DFT results

According to PET-OMat-S (machine-learned potential), Sn₃N₄ (space group I4̄3d) has a shear modulus (VRH average) of 43.87 GPa, a Hill Young's modulus EH of 113.1 GPa, a total-energy difference E − E_P63/m of 19.73 meV per atom, a VRH Poisson's ratio of 0.289, an empirical Vickers hardness estimate of 6.624 GPa and an aggregate compressional wave velocity VP of 4.803 km s⁻¹. When Sn3N4 (Fd-3m) is measured, the nanoindentation hardness is 13 GPa (polycrystal, load 0.003 N, nanoindentation). When Sn3N4 (γ, spinel, Fd-3m) is measured, the shear modulus is 64 GPa (nanoindentation).
At the PBE level, cubic TiCaO₃ ((001)-plane biaxial strain: +1%) shows a ρ of 3.811 g cm⁻³, an average nearest-neighbor distance ⟨dNN⟩ of 2.105 angstrom, a minimum first-shell coordination distance d_min of O of 1.929 angstrom, a longest O–X distance (X = first-shell neighbor) of 1.959 angstrom and a lattice strain perpendicular to the (001) planes of -0.559 %. As measured, unstrained TiCaO3 (perovskite, Pnma) has a density of 4.01 g/cm³ (from specific gravity).
According to PBE+U, Ni₂Li₂Ge₂O₇ (space group Ama2) has a largest single-site spin moment (m_max) of 1.790 Bohr magnetons.
According to HSE06@PBE, MoSSe (space group P-6m2) has a calculated lowest direct band-gap energy E_dir of 1.479 eV.